{"compound": "Hf1 N3 Ti1 Zr1", "space_group": "P3m1, #156", "system": "-1.6% biaxial strain in the (0001) plane", "method": "DFT (LDA)", "calculated bandgap [eV]": 0.00}
{"compound": "MgZn3O4", "space_group": "P-4m2", "method": "DFT-PBEsol", "calculated bandgap [eV]": 1.15, "experiment": "MgZn3O4 (alloy, P63mc): band gap 3.83 eV (film, optical absorption)"}
{"compound": "N6 Ti3 V2 Zr1", "space_group": "Pmm2, #25", "method": "rSCAN", "calculated bandgap [eV]": 0.00}
{"compound": "Br1 I3 S4 Sb4", "space_group": "Pm, #6", "method": "HSE06@PBE", "remark": "doubtful: the step to a band edge, which was taken from another method's bands, may not hold here", "calculated bandgap [eV]": 2.21}
{"compound": "Cu1 S3 Sc2 Se1", "space_group": "P-6m2, #187", "system": "+1.5% uniaxial strain along [11-20]", "method": "DFT-PBEsol", "calculated bandgap [eV]": 0.00}
{"compound": "Mg3 S4 Zn1", "space_group": "Pm-3m, #221", "system": "-0.75% biaxial strain in the (001) plane", "method": "r2SCAN0", "remark": "doubtful: the step to a band edge, which was taken from another method's bands, may not hold here", "calculated bandgap [eV]": 2.21}
{"compound": "Li2TaNbO6", "space_group": "R-3", "system": "at 5 GPa", "method": "DFT (r2SCAN)", "calculated bandgap [eV]": 3.31}
{"compound": "Fe2Si", "space_group": "P-3m1", "method": "DFT-PBE", "calculated bandgap [eV]": 0.00}
{"compound": "Cs2BaSnBr2Cl4", "space_group": "I4/mmm", "method": "HSE06@PBE", "calculated bandgap [eV]": 4.05}
{"compound": "Ga1 P1 Se4", "space_group": "I-4, #82", "system": "-1.2% biaxial strain in the (001) plane", "method": "HSE06@PBE", "calculated bandgap [eV]": 2.32}
{"compound": "CaCO3", "space_group": "Pnma", "system": "-0.8% biaxial strain in the (001) plane", "method": "HSE06@PBE", "calculated bandgap [eV]": 6.99}
{"compound": "Cd3 Te4 Zn1", "space_group": "P-43m, #215", "method": "DFT (LDA)", "calculated bandgap [eV]": 0.81}
{"compound": "Hf1 S4 Sn1", "space_group": "P-3m1, #164", "system": "at 2 GPa", "method": "PBE+D3(BJ)", "calculated bandgap [eV]": 0.65}
{"compound": "Pt2 S1 Se3", "space_group": "C2/m, #12", "method": "PW91", "calculated bandgap [eV]": 0.00}
{"compound": "enargite-type copper thiophosphate", "method": "hybrid DFT (HSE06)", "calculated bandgap [eV]": 2.19}
{"compound": "GaAlBN3", "space_group": "P3m1", "system": "at 12 GPa", "method": "GW (G0W0@PBEsol)", "calculated bandgap [eV]": 4.17}
{"compound": "Be2 Bi1 Br1", "space_group": "P3m1, #156", "system": "on the lattice of Be2BiI", "method": "hybrid DFT (HSE06)", "calculated bandgap [eV]": 0.00}
{"compound": "C6 Si5 Sn1", "space_group": "P3m1, #156", "system": "-3.6% biaxial strain in the (10-10) plane, other dimensions held", "method": "DFT-PBEsol", "calculated bandgap [eV]": 0.22}
{"compound": "rubidium aluminate (RbAlO2)", "space_group": "Pna21, #33", "system": "-2% biaxial strain in the (001) plane", "method": "DFT-PBE", "calculated bandgap [eV]": 3.85}
{"compound": "La3 Sn4", "space_group": "Cmcm, #63", "system": "-2.25% uniaxial strain along [010]", "method": "AM05", "calculated bandgap [eV]": 0.00}
{"compound": "B2 Ir3 Pt3 Ta2", "space_group": "P4mm, #99", "method": "DFT-PBEsol", "calculated bandgap [eV]": 0.00}
{"compound": "N4 Sn1 Zr2", "space_group": "Imma, #74", "method": "DFT-PBE", "calculated bandgap [eV]": 1.26}
{"compound": "zinc sulphide (ZnS)", "space_group": "P3m1, #156", "method": "GLLB-SC", "calculated bandgap [eV]": 3.76, "experiment": "ZnS (phase not stated): band gap 3.8 eV (298 K)"}
{"compound": "Cl1 N1 Zn2", "space_group": "P3m1, #156", "method": "hybrid DFT (HSE06)", "calculated bandgap [eV]": 1.13, "experiment": "Cl1 N1 Zn2 (Pna21): band gap 3.21 eV"}
{"compound": "C8 Si7 Sn1", "space_group": "P3m1, #156", "system": "+6.75% shear strain between [11-20] and [0001]", "method": "HSE06@PBE", "calculated bandgap [eV]": 1.34}
{"compound": "K1 Nb1 Se3", "space_group": "R3m, #160", "method": "GW (G0W0@LDA)", "calculated bandgap [eV]": 0.79}
{"compound": "C2 Si1 Ti3", "space_group": "P63/mmc, #194", "method": "DFT-PBE", "calculated bandgap [eV]": 0.00, "experiment": "band gap 0 eV (a metal, no gap)"}
{"compound": "C2 Cr4 Sn1 Zn1", "space_group": "P-6m2, #187", "system": "on the lattice of Cr4ZnGeC2", "method": "DFT (LDA)", "calculated bandgap [eV]": 0.00}
{"compound": "SZO (SrZrO3)", "space_group": "P4mm, #99", "system": "at 5 GPa", "method": "r2SCANh", "calculated bandgap [eV]": 4.90}
{"compound": "GaAlN2", "space_group": "P3m1", "method": "mBJ", "calculated bandgap [eV]": 3.86}
{"compound": "Sc2Se3", "space_group": "Pnma", "system": "-2% biaxial strain in the (100) plane", "method": "PBE0", "calculated bandgap [eV]": 1.66, "experiment": "unstrained Sc2Se3 (Fddd): band gap 2.13 eV"}
{"compound": "Mg1 O2 Zn1", "space_group": "R3m, #160", "system": "-1.5% biaxial strain in the (0001) plane", "method": "HSE06@PBE", "calculated bandgap [eV]": 3.38, "experiment": "Mg0.5Zn0.5O (alloy): band gap 4.5 eV (film, metastable solid solution)"}